Simulation summary

Task: estimate the DFT-r2SCAN result for NbMn [Pm-3m].
Answer: unscreened plasma energy of free electrons 5.20 eV, lowest plasmon 11.10 eV, sunlight absorbed by an opaque piece 40 %, daylight through a 10 nm film 8 % and mean interband ε2 from 800 to 2500 nm 17

Task: estimate the DFT-r2SCAN result for Ir6ZnGa5 [Immm].
Answer: unscreened plasma energy of free electrons 5.14 eV, lowest plasmon 19.88 eV, sunlight absorbed by an opaque piece 47 %, daylight through a 10 nm film 28 %, width of hyperbolic range 0.00 eV and mean interband ε2 from 800 to 2500 nm 20

Task: estimate the DFT-r2SCAN result for La₃Ge₄ [Cmcm].
Answer: unscreened plasma energy of free electrons 2.21 eV, least unscreened plasma energy over polarisations 1.65 eV, lowest plasmon 13.74 eV, sunlight absorbed by an opaque piece 47 %, daylight through a 10 nm film 20 % and width of hyperbolic range 0.00 eV

Q: What does r²SCAN+rVV10 give for HgAsP [P-1]?
A: The unscreened plasma energy of free electrons is 4.42 eV, the least unscreened plasma energy over polarisations is 3.55 eV, the lowest plasmon is 15.37 eV, the sunlight absorbed by an opaque piece is 51 %, the daylight through a 10 nm film is 30 % and the width of hyperbolic range is 0.00 eV.

Q: What does r²SCAN+rVV10 give for Sr₂In₃Bi₃ [Pmmm]?
A: The unscreened plasma energy of free electrons is 5.24 eV, the least unscreened plasma energy over polarisations is 3.89 eV, the lowest plasmon is 11.03 eV, the plasmonic quality −ε1/ε2 at 633 nm is 0.84, the sunlight absorbed by an opaque piece is 25 % and the daylight through a 10 nm film is 22 %.

Q: What does DFT-r2SCAN give for ScPdAuIn [F-43m]?
A: The unscreened plasma energy of free electrons is 5.69 eV, the lowest plasmon is 11.82 eV, the plasmonic quality −ε1/ε2 at 633 nm is 0.96, the sunlight absorbed by an opaque piece is 36 %, the daylight through a 10 nm film is 52 % and the mean interband ε2 from 800 to 2500 nm is 33.

Task: estimate the DFT-r2SCAN result for MgIrPdSn [F4̄3m].
Answer: unscreened plasma energy of free electrons 6.47 eV, lowest plasmon 17.89 eV, plasmonic quality −ε1/ε2 at 633 nm 0.36, sunlight absorbed by an opaque piece 36 %, daylight through a 10 nm film 45 % and mean interband ε2 from 800 to 2500 nm 19

Q: What does DFT-r2SCAN give for YPd₂CuAl₄ [R3̄m]?
A: The unscreened plasma energy of free electrons is 5.26 eV, the least unscreened plasma energy over polarisations is 3.32 eV, the lowest plasmon is 15.56 eV, the plasmonic quality −ε1/ε2 at 633 nm is 0.35, the sunlight absorbed by an opaque piece is 39 % and the daylight through a 10 nm film is 34 %.

Q: What does DFT-r2SCAN give for Ba₂Sr₃Al₅Sn [P6̄m2]?
A: The unscreened plasma energy of free electrons is 2.37 eV, the least unscreened plasma energy over polarisations is 2.29 eV, the lowest plasmon is 10.86 eV, the sunlight absorbed by an opaque piece is 48 %, the daylight through a 10 nm film is 24 % and the width of hyperbolic range is 0.00 eV.

Task: estimate the DFT-r2SCAN result for HfTi3N4 [Cmmm].
Answer: unscreened plasma energy of free electrons 6.98 eV, least unscreened plasma energy over polarisations 6.78 eV, lowest plasmon 2.82 eV, width of clear window above plasmon 0.00 eV, plasmonic quality −ε1/ε2 at 633 nm 3.7 and sunlight absorbed by an opaque piece 22 %

Task: estimate the DFT-r2SCAN result for MnFe₆Ge [P6̄m2].
Answer: unscreened plasma energy of free electrons 3.36 eV, least unscreened plasma energy over polarisations 2.83 eV, lowest plasmon 16.02 eV, sunlight absorbed by an opaque piece 40 %, daylight through a 10 nm film 15 % and width of hyperbolic range 0.00 eV

Q: What does DFT-r2SCAN give for HfNb₂Si₂ [P4/mbm]?
A: The unscreened plasma energy of free electrons is 2.67 eV, the least unscreened plasma energy over polarisations is 2.39 eV, the lowest plasmon is 19.62 eV, the sunlight absorbed by an opaque piece is 45 %, the daylight through a 10 nm film is 21 % and the width of hyperbolic range is 0.00 eV.

Q: What does DFT-r2SCAN give for CaPdAgZn [R3m]?
A: The unscreened plasma energy of free electrons is 6.32 eV, the least unscreened plasma energy over polarisations is 4.86 eV, the lowest plasmon is 7.02 eV, the plasmonic quality −ε1/ε2 at 633 nm is 1.9, the sunlight absorbed by an opaque piece is 27 % and the daylight through a 10 nm film is 56 %.

Q: What does DFT-r2SCAN give for Zr₂TaC₃ [Pnma]?
A: The unscreened plasma energy of free electrons is 5.02 eV, the least unscreened plasma energy over polarisations is 4.90 eV, the lowest plasmon is 17.23 eV, the sunlight absorbed by an opaque piece is 51 %, the daylight through a 10 nm film is 42 % and the width of hyperbolic range is 0.00 eV.

Task: estimate the DFT-r2SCAN result for TiFeRh2 [P4/mmm].
Answer: unscreened plasma energy of free electrons 3.99 eV, least unscreened plasma energy over polarisations 3.30 eV, lowest plasmon 10.74 eV, sunlight absorbed by an opaque piece 40 %, daylight through a 10 nm film 13 % and width of hyperbolic range 0.00 eV

Task: estimate the DFT-r2SCAN result for La₂Pd₃GaSi₄ [P4̄m2].
Answer: unscreened plasma energy of free electrons 4.61 eV, least unscreened plasma energy over polarisations 2.52 eV, lowest plasmon 15.14 eV, sunlight absorbed by an opaque piece 44 %, daylight through a 10 nm film 26 % and width of hyperbolic range 0.00 eV

Task: estimate the DFT-r2SCAN result for TaNb₅W₆ [Immm].
Answer: unscreened plasma energy of free electrons 7.83 eV, least unscreened plasma energy over polarisations 7.59 eV, lowest plasmon 14.60 eV, plasmonic quality −ε1/ε2 at 633 nm 0.26, sunlight absorbed by an opaque piece 33 % and daylight through a 10 nm film 23 %

Task: estimate the DFT-r2SCAN result for Dy₅NiPb₃ [P6₃/mcm].
Answer: unscreened plasma energy of free electrons 2.21 eV, least unscreened plasma energy over polarisations 1.70 eV, lowest plasmon 12.85 eV, sunlight absorbed by an opaque piece 49 %, daylight through a 10 nm film 29 % and width of hyperbolic range 0.00 eV

Q: What does DFT-r2SCAN give for La₃Rh₄Al₂ [C2/m]?
A: The unscreened plasma energy of free electrons is 3.29 eV, the least unscreened plasma energy over polarisations is 2.66 eV, the lowest plasmon is 12.23 eV, the sunlight absorbed by an opaque piece is 42 %, the daylight through a 10 nm film is 24 % and the width of hyperbolic range is 0.00 eV.

Q: What does DFT-r2SCAN give for Sr₂Zn₃AlGe₄ [P4̄m2]?
A: The unscreened plasma energy of free electrons is 4.95 eV, the least unscreened plasma energy over polarisations is 0.83 eV, the lowest plasmon is 13.75 eV, the sunlight absorbed by an opaque piece is 43 %, the daylight through a 10 nm film is 20 % and the width of hyperbolic range is 0.89 eV.

Task: estimate the DFT-r2SCAN result for In [Fddd].
Answer: unscreened plasma energy of free electrons 10.17 eV, least unscreened plasma energy over polarisations 9.74 eV, lowest plasmon 10.99 eV, plasmonic quality −ε1/ε2 at 633 nm 2.1, sunlight absorbed by an opaque piece 10 % and daylight through a 10 nm film 14 %
Experiment gives In (I4/mmm) a plasma energy of 10.9 eV (unrestricted Drude plus two-Lorentz fit).

Task: estimate the DFT-r2SCAN result for Y3Pt4In7 [C2/m].
Answer: unscreened plasma energy of free electrons 3.60 eV, least unscreened plasma energy over polarisations 2.62 eV, lowest plasmon 12.79 eV, plasmonic quality −ε1/ε2 at 633 nm 0.49, sunlight absorbed by an opaque piece 37 % and daylight through a 10 nm film 28 %

Q: What does DFT-r2SCAN give for Pd₉AgBi₂ [P4/mmm]?
A: The unscreened plasma energy of free electrons is 2.78 eV, the least unscreened plasma energy over polarisations is 2.70 eV, the plasmonic quality −ε1/ε2 at 633 nm is 0.28, the sunlight absorbed by an opaque piece is 34 %, the daylight through a 10 nm film is 16 % and the width of hyperbolic range is 0.00 eV.

Q: What does DFT-r2SCAN give for CsCl-type LaCd [Pm3̄m]?
A: The unscreened plasma energy of free electrons is 4.22 eV, the lowest plasmon is 8.61 eV, the plasmonic quality −ε1/ε2 at 633 nm is 0.24, the sunlight absorbed by an opaque piece is 40 %, the daylight through a 10 nm film is 26 % and the mean interband ε2 from 800 to 2500 nm is 31.

Task: estimate the DFT-r2SCAN result for Dy3Ru2Ge3 [Cmcm].
Answer: unscreened plasma energy of free electrons 2.20 eV, least unscreened plasma energy over polarisations 1.78 eV, lowest plasmon 16.79 eV, sunlight absorbed by an opaque piece 51 %, daylight through a 10 nm film 32 % and width of hyperbolic range 0.00 eV

Task: estimate the r²SCAN+U result for Pu₂BrCl₄ [R3̄m].
Answer: unscreened plasma energy of free electrons 0.45 eV, least unscreened plasma energy over polarisations 0.33 eV, lowest plasmon 0.43 eV, interband onset 2.64 eV, width of clear window above plasmon 2.21 eV and sunlight absorbed by an opaque piece 88 %

Task: estimate the DFT-r2SCAN result for IrZn2 [Pnma].
Answer: unscreened plasma energy of free electrons 4.65 eV, least unscreened plasma energy over polarisations 3.55 eV, lowest plasmon 17.59 eV, sunlight absorbed by an opaque piece 45 %, daylight through a 10 nm film 22 % and width of hyperbolic range 0.00 eV

Task: estimate the DFT-r2SCAN result for Ca₂N₂F [C2/c].
Answer: unscreened plasma energy of free electrons 2.55 eV, least unscreened plasma energy over polarisations 0.29 eV, lowest plasmon 2.23 eV, width of clear window above plasmon 1.09 eV, sunlight absorbed by an opaque piece 63 % and daylight through a 10 nm film 85 %

Task: estimate the DFT-r2SCAN result for BaCa₄Ge₃ [P4/mmm].
Answer: unscreened plasma energy of free electrons 1.39 eV, least unscreened plasma energy over polarisations 0.90 eV, lowest plasmon 11.31 eV, sunlight absorbed by an opaque piece 63 %, daylight through a 10 nm film 35 % and width of hyperbolic range 0.00 eV

Task: estimate the DFT-r2SCAN result for ScAg6Zn5 [Cmmm].
Answer: unscreened plasma energy of free electrons 5.15 eV, least unscreened plasma energy over polarisations 4.60 eV, lowest plasmon 10.70 eV, plasmonic quality −ε1/ε2 at 633 nm 0.72, sunlight absorbed by an opaque piece 27 % and daylight through a 10 nm film 21 %

Task: estimate the DFT-r2SCAN result for Ca₂Cu₄SnGe₃ [P4̄m2].
Answer: unscreened plasma energy of free electrons 5.69 eV, least unscreened plasma energy over polarisations 5.22 eV, lowest plasmon 14.15 eV, plasmonic quality −ε1/ε2 at 633 nm 0.96, sunlight absorbed by an opaque piece 36 % and daylight through a 10 nm film 51 %

Task: estimate the DFT-r2SCAN result for Pd₆PtCu₅ [Cmmm].
Answer: unscreened plasma energy of free electrons 4.82 eV, least unscreened plasma energy over polarisations 4.31 eV, plasmonic quality −ε1/ε2 at 633 nm 0.71, sunlight absorbed by an opaque piece 30 %, daylight through a 10 nm film 26 % and width of hyperbolic range 0.00 eV